Crystal & Symmetry & System & Functional & Remark & Result & measured \\
\hline
Ga2KCl7 & Pna21 & - & r2SCAN+rVV10 & - & RMS atomic displacement (Cl, a axis, 298 K) 0.189 Å; root-mean-square displacement of chlorine atoms along b at 298 K 0.192 Å; rms vibrational amplitude of chlorine in the c direction at 298 K 0.200 Å & - \\
Ta3C2 & R-3m & - & r²SCAN & - & superconducting gap Δ 0.043 meV; London penetration depth λL 44 nm; coherence length 2600 nm; phonon-enhanced Sommerfeld coefficient 4.0 mJ/(K² mol of formula units); density of states at the Fermi level for both spins 0.25 per eV per atom; plasma frequency ωp 5.3 eV & - \\
NaBaCe2C4O12F & P63/mmc & - & r2SCAN+U & - & rms vibrational amplitude of carbon in the c direction at 298 K 0.093 Å; u_rms,⊥c(C, 298 K) 0.084 Å; rms vibrational amplitude of oxygen in the c direction at 298 K 0.127 Å; u_rms,⊥c(O, 298 K) 0.107 Å; rms vibrational amplitude of fluorine in the c direction at 298 K 0.087 Å; u_rms,⊥c(F, 298 K) 0.246 Å & - \\
CuSmP2 & I4/mmm & electrons in the conduction band & r2SCAN with spin–orbit coupling & The undoped crystal's own electrons and holes change the coefficient by 10 μV/K or more up to 10²¹ per cm³ at 300 K, up to 10²¹ at 600 K and up to 10²¹ at 900 K, and the second set's often at heavier doping and lower temperature too. Those values, of which some even have their sign reversed, hang on the overlap, and on giving electrons and holes the same relaxation time. r2SCAN can close a real gap. In the DFT code and without spin-orbit coupling, HSE06 gives these bands no gap & absolute Seebeck coefficient S(T = 300 K) at doping level N = 1e+18 cm⁻³ -1 μV K⁻¹; absolute Seebeck coefficient S(T = 300 K) at doping level N = 1e+19 cm⁻³ -1 μV K⁻¹; absolute Seebeck coefficient S(T = 300 K) at doping level N = 1e+20 cm⁻³ 0 μV K⁻¹; absolute Seebeck coefficient S(T = 300 K) at doping level N = 1e+21 cm⁻³ 2 μV K⁻¹ & - \\
ZnMg3S4 & P-43m & temperature: 300 K & r²SCAN & - & κ_lat 18 W m⁻¹ K⁻¹; lattice contribution to thermal conductivity in the isotopically pure limit 19 W m⁻¹ K⁻¹; κL at 100 nm grain size 9.3 W m⁻¹ K⁻¹; phonon thermal diffusivity Dph 11 mm²/s; CV 1.67 MJ/(m³ K); heat-capacity-weighted phonon–phonon linewidth in per cent of frequency 0.78 & - \\
CoMgGe2O6 & P-1 & temperature: 600 K & r2SCAN+U & - & frequency below which phonons contribute 50% of κL in 100 nm grains 89 1/cm; frequency below which phonons contribute 90% of κL in 100 nm grains 236 1/cm & - \\
InS & P63/mmc & - & r2SCAN+rVV10 & - & formation enthalpy -0.69 eV atom⁻¹ & InS (Pnnm): formation enthalpy -138.1 kJ/mol (298.15 K) \\
Ga2BaSe4 & Cccm & - & r2SCAN+rVV10 & without LO-TO splitting & ω_max(Γ) 291 1/cm & - \\
CaSrN & C2/m & - & r²SCAN & - & relative increase in electrical resistivity with temperature at 300 K 0.40 % per K; ρ(77 K) 1.2 μΩ cm; electrical resistivity ρ at 300 K of a 8 nm wire oriented along the most favourable of the three axes 26 μΩ cm; current-weighted carrier mean free path ℓ (300 K) 37 nm; τ_Drude (300 K) 69 fs; Wiedemann–Franz electronic thermal conductivity at 300 K 74 W m⁻¹ K⁻¹ & - \\
Al2Si2O7 & C2/m & - & r²SCAN & - & Frohlich constant for electrons 2.42; polaron binding energy for electrons 190 meV; electron polaron mass 0.69 m_0; average ħω_LO 76 meV & - \\
Ni2YB2C & I4/mmm & - & r²SCAN & - & a-axis plasma energy 4.9 eV; c-axis plasma frequency 4.4 eV & plasma energy 4.25 eV (by reflectance and electron energy loss), plasma energy 4.25 eV (reflectance and EELS) \\
TbAsO4 & I41/amd & at 300 K & r²SCAN & - & heat-carrier mean free path (median) 49 nm; median speed of heat-carrying phonons 3.1 km/s; median relaxation time of heat-carrying phonons 16 ps & - \\
LaYV2O8 & I-4m2 & - & r²SCAN & - & rms vibrational amplitude of oxygen in the c direction at 298 K 0.090 Å; u_rms,⊥c(O, 298 K) 0.108 Å & - \\
HfPN3 & C2/c & holes & HSE06 with spin–orbit coupling & - & absolute Seebeck coefficient S(T = 300 K) at doping level N = 1e+18 cm⁻³ 556 μV K⁻¹; absolute Seebeck coefficient S(T = 300 K) at doping level N = 1e+19 cm⁻³ 358 μV K⁻¹; absolute Seebeck coefficient S(T = 300 K) at doping level N = 1e+20 cm⁻³ 174 μV K⁻¹; absolute Seebeck coefficient S(T = 300 K) at doping level N = 1e+21 cm⁻³ 52 μV K⁻¹ & - \\
MgY2Ge2 & P4/mbm & - & r2SCAN with spin–orbit coupling & The undoped crystal's own electrons and holes change the coefficient by 10 μV/K or more up to 10²¹ per cm³ at 300 K, up to 10²¹ at 600 K and up to 10²¹ at 900 K, and the second set's often at heavier doping and lower temperature too. Those values hang on the overlap, and on giving electrons and holes the same relaxation time. r2SCAN can close a real gap. HSE06 gives these bands no gap & Seebeck coefficient S (undoped, DOS scattering, 300 K) 6 μV K⁻¹; Seebeck coefficient S (undoped, DOS scattering, 600 K) 9 μV K⁻¹; Seebeck coefficient S (undoped, DOS scattering, 900 K) 9 μV K⁻¹ & - \\
MnCrTi(PO4)3 & R3c & - & r2SCAN+U and HSE06 & - & vibrational frequency with the highest IR intensity 927 1/cm; integrated IR intensity (strongest peak) 4413 km/mol; sum of IR intensities 21293 km/mol; maximum polar LO phonon wavenumber 1281 1/cm & - \\